Simulation summary

InGa3As4 (Cm) (+1.6% biaxial strain in the (100) plane) was studied in DFT (PBE), where its longest distance from As to its first shell of neighbours equals 2.657 Å and its strain normal to the (100) plane equals -0.645 %.

ordered InSb0.25P0.75 (P-43m, No. 215) was studied in DFT (PBE), where its lowest optical phonon at the zone centre (negative if imaginary) equals 53.87 cm⁻¹.

Within revPBE, WSSe (P-3m1, No. 164) (+3% biaxial strain in the (0001) plane, other dimensions held) is found to have a calculated smallest direct gap of 1.412 eV. Experimentally, WSSe (alloy, P63/mmc) has an optical gap of 1.77 eV (1 layer, micro-photoluminescence peak).

In2GaBAs4 (I-4, No. 82) (-1% biaxial strain in the (100) plane) was studied in AM05, where its mean electron effective mass equals 0.05 electron masses.

Within PET-OMat-S (machine-learned potential), In2CeAs2 (P-3m1, No. 164) is found to have an elastic constant C11 of 57.61 GPa, an elastic constant C12 of 69.89 GPa, an elastic constant C13 of 28.44 GPa, an elastic constant C33 of 78.37 GPa and an elastic constant C44 of 21.60 GPa.

Within r2SCAN meta-GGA, MgSnN2 (P3m1, No. 156) (at 20 GPa) is found to have a calculated smallest direct gap of 0.575 eV. Experiment gives MgSnN2 (alloy, Fm-3m) at ambient pressure a band gap of 2.3 eV.

GaAl3Sb2As2 (R3m, No. 160) was studied in PET-OMAD-S (machine-learned potential), where its bulk modulus equals 56 GPa.

Within HSE06 hybrid DFT, β-Si3N4 (P63/m) is found to have a calculated smallest direct gap of 5.936 eV. Experimentally, Si3N4 (γ, spinel, Fd-3m) has a band gap of 5.05 eV (direct).

Within DFT-LDA, ordered Ta0.5Nb0.5O2 (Cmmm, No. 65) is found to have a density of states within about 0.2 eV of the Fermi level of 0.462 states/eV per atom.

Within DFT (PBEsol), ordered PtGe0.5Si0.5 (Pmc21, No. 26) (+2.4% uniaxial strain along [001], other dimensions held) is found to have a calculated band gap of 0.0 eV.

Within r2SCAN meta-GGA, Hg2Co2OF6 (I41/amd) is found to have a largest spin moment on one atom of 2.800 μB.

Within HSE06@PBE, nitratine (NaNO3) is found to have a calculated band gap of 5.2 eV.

Within DFT (PBEsol), Rb2PdC2 (P-3m1) (on the lattice of K2PdC2) is found to have a hole mass (harmonic mean over directions) of 0.557 m_e.

CdBe4Se5 (I-4m2) was studied in DFT (PBE), where its volume equals 19 Å³ per atom.

Within PBE+D3(BJ), Ga2AlAs3 (R3) is found to have a mean electron effective mass of 0.06 electron masses.

Within DFT (PBE), Ti3Hf2C2N3 (I4/mmm, No. 139) (+0.8% biaxial strain in the (001) plane) is found to have a volume of 11 Å³ per atom.

Within r2SCAN meta-GGA, In2Ga2Al3As7 (I-4m2, No. 119) is found to have a formation energy of -0.5 eV per atom.

Within WC, Cs2LiSbI6 (Fm-3m, No. 225) is found to have a volume of 40 Å³ per atom.

Within DFT (PBEsol), LaBi2AlO6 (Pmn21, No. 31) is found to have a volume of 15 Å³ per atom.

Ge7C (Amm2, No. 38) was studied in DFT (PBEsol), where its density equals 5.397 g/cm³, its mean distance to the nearest neighbour equals 2.241 Å, its lattice constant a equals 3.832 Å, its lattice constant b equals 7.687 Å, its lattice constant c equals 10.87 Å and its mean distance from the C site to its 4 nearest neighbours equals 2.152 Å.

InAl3Sb2As2 (Amm2, No. 38) was studied in r2SCAN+D3(BJ), where its volume equals 27 Å³ per atom.

Within MACE-MPA-0 (machine-learned potential), Pb5Zr3Sn2O15 (R3m, No. 160) is found to have a lowest optical phonon at the zone centre (negative if imaginary) of -58.38 cm⁻¹.

Within HSE03, a two-dimensional structure of Bi2SSeTe (-0.75% biaxial strain in its plane) (remark: doubtful) is found to have an electron affinity of 4.4 eV.

PtIrGeSi (Pmn21, No. 31) (-2% uniaxial strain along [010]) was studied in DFT (PBE), where its calculated band gap equals 0.0 eV.